crystal	symmetry	measured	theory	atomic volume [A^3/atom]
CaAuF$_7$	P$\bar{1}$, No. 2	-	r²SCAN	13.4
GdHg$_3$	P6$_3$/mmc, No. 194	-	r²SCAN	23.8
Ti$_5$In	Cmmm, No. 65	-	r²SCAN	18.0
Ti$_4$Co$_2$AgIn$_4$	P2/m, No. 10	-	r²SCAN	17.6
Mn2CuGe	P4/mmm	-	r²SCAN	13.9
Lu$_2$OCl	P$\bar{3}$m1, No. 164	-	r2SCAN+rVV10	18.7
NpF$_3$	P6$_3$/mmc, No. 194	-	r²SCAN	13.4
FeCoBe$_4$	F$\bar{4}$3m, No. 216	-	r²SCAN	8.6
CrCl$_2$	P2$_1$/c, No. 14	CrCl2 (Pnnm): volume = 22.88 Å³/atom (diffraction)	r2SCAN+rVV10	22.7
Na$_6$PbO$_5$	I4mm, No. 107	volume = 13.72 Å³/atom (diffraction)	HSE	13.7
antiperovskite Lu$_3$InN	Pm$\bar{3}$m, No. 221	volume = 20.39 Å³/atom (diffraction)	r2SCAN+rVV10	19.9
CsZnSbTe	P4/nmm, No. 129	-	GGA-PBE	37.9
Li5NiSb2	P-4m2	-	r²SCAN	15.9
ordered Y$_2$GeBr$_{0.5}$Cl$_{1.5}$	P3m1, No. 156	-	HSEsol	27.5
SrEu(SO$_3$)$_2$	Pm, No. 6	-	r2SCAN+rVV10	13.7
Y$_2$Fe$_{14}$Co$_3$	R$\bar{3}$m, No. 166	-	r²SCAN	13.6